First-principles data

At the DFT-PBEsol level, SnGe5SeTe5 (Cm, monoclinic) shows a formation energy from the elements of -0.15 eV atom⁻¹.
According to DFT-PBEsol, CoNi2Al3 (P4/mmm, tetragonal) has a bulk elastic modulus of 179 GPa.
According to DFT (LDA), TaNbCo4 (P63mc, hexagonal) (spin polarisation off) (remark: doubtful: it includes the strain energy of another functional's geometry) has an energy difference ΔE relative to the calculation started from ferromagnetic (FM) order of -0.17 meV per Co atom.
According to r2SCAN+SOC, Ni8Ga (I4/mmm) has a magnetization M of 0.46 μ_B/atom.
According to mBEEF, Pb2AlTaO6 (R-3) has a calculated lowest direct bandgap of 3.594 eV.
According to DFT-HSE06, La3TaS7 (Cmcm) has a calculated energy gap of 2.00 eV.
According to DFT-r2SCAN, Mg3VNi4 (R-3m, rhombohedral) (lattice fixed to that of Mg3VRh4) has a density of states within about 0.2 eV of the Fermi energy of 0.782 states/eV per atom.
At the CHGNet 0.3.0 (machine-learned potential) level, MnS (P63/mmc, hexagonal) (remark: not the ground state; doubtful: it relaxed to a cell whose proportions differ from the given one's by over 8%) shows a G_Hill of 33.83 GPa, a Hill Young's modulus E_H of 94.45 GPa, a single-crystal elastic constant C11 of 196.3 GPa, a single-crystal elastic constant C12 of 125.3 GPa, a single-crystal elastic constant C13 of 129.5 GPa and a single-crystal elastic constant C33 of 201.6 GPa.
At the DFT-r2SCAN level, Sr2Zn4Ga3Sn (P-4m2, tetragonal) (+2.4% isotropic strain within the (110) plane) shows an atomic volume of 21.8 A^3/atom.
According to DFT-PBEsol, LiNbO3-type ZnSnO3 (R3c) has a m_e* of 0.19 m_e.
At the SevenNet-0 (machine-learned potential) level, Ba2SrZr3O9 (Pmm2, orthorhombic) shows a G_Hill of 79.72 GPa, a Hill Young's modulus E_H of 202.4 GPa, a Hill-averaged Poisson ratio of 0.270, a speed of sound (longitudinal, polycrystalline) of 6.677 km/s, a transverse elastic wave velocity in the polycrystal of 3.749 km/s and a Θ_D (elastic) of 501.2 K.
At the HSEsol level, TiSn3S8 (P3m1, trigonal) shows a calculated lowest direct bandgap of 1.401 eV.
At the PET-OMat-S+D3(BJ) (machine-learned potential) level, SiH4 (I-43m, cubic) shows an atomic volume of 12.5 A^3/atom.
At the SevenNet-l3i5 (machine-learned potential) level, EuCu2Al (R-3m, rhombohedral) shows a G_Hill of 27.62 GPa, a Hill Young's modulus E_H of 71.85 GPa, a single-crystal elastic constant C11 of 120.9 GPa, a single-crystal elastic constant C12 of 52.29 GPa, a single-crystal elastic constant C13 of 34.43 GPa and a single-crystal elastic constant C33 of 77.04 GPa.
At the DFT-PBEsol level, Rb2LiAlH6 (Fm-3m) shows a formation energy from the elements of -0.29 eV atom⁻¹.
According to DFT-HSE06, PdSi3P4 (I-42m, tetragonal) has a calculated lowest direct bandgap of 1.261 eV.
According to DFT-PBEsol, In4NSb3 (I222, orthorhombic) (pressurized to 2 GPa) has an atomic volume of 22.8 A^3/atom.
According to DFT-r2SCAN, Zr4RuAlC2 (P-6m2) has a formation energy from the elements of -0.68 eV atom⁻¹.
At the HSE06+D3(BJ) level, Zr3Se2 (I4/mmm, tetragonal) shows an atomic volume of 20.0 A^3/atom.
At the DFT-PBEsol level, Fe4NiGa2 (R-3m, rhombohedral) (+0.75% isotropic strain within the (0001) plane) shows a density of states within about 0.2 eV of the Fermi energy of 0.482 states/eV per atom, a spin polarisation near the Fermi level of 8.40 %, a highest spin magnetic moment among all atomic sites of 2.186 μB and an average of the two in-plane principal stresses (tension taken as positive) of 3.190 GPa.
When C34H22S4 (C2/m) is measured, a = 10.868, b = 20.973, c = 5.946 Å (single crystal, 150 K, single-crystal X-ray diffraction, on the paper's own axes). According to rVV10, C34H22S4 (C2/m, monoclinic) (pressurized to 1.5 GPa) has an a-axis lattice constant of 10.12 Å, a unit-cell parameter b of 20.65 Å, a c of 5.762 Å, a density of 1.558 g/cm³, a nearest-neighbor distance averaged over all atoms of 1.196 Å and a shortest S–neighbor distance in the first coordination shell of 1.760 Å.
According to DFT (LDA), Ti2CoZn (P4/mmm, tetragonal) (remark: doubtful: it includes the strain energy of another functional's geometry) has a formation energy from the elements of -0.29 eV atom⁻¹.
According to N12-SX, MgCdSTe (R3m) has a calculated energy gap of 1.28 eV.
At the optPBE-vdW level, C4H4GaI3N2 (P-1) shows a m_e* of 4.99 m_e.